DFT results

r²SCAN predicts that Cu2CdSn3S8 (R-3m) (no spin) has a theoretical lowest direct bandgap of 1.00 eV. HSE06 gives K2PdC2 (P-3m1) a theoretical lowest direct bandgap of 2.29 eV. As measured, K2PdC2 (P-3m1) has a smallest direct gap of 2.55 eV (powder, diffuse reflectance).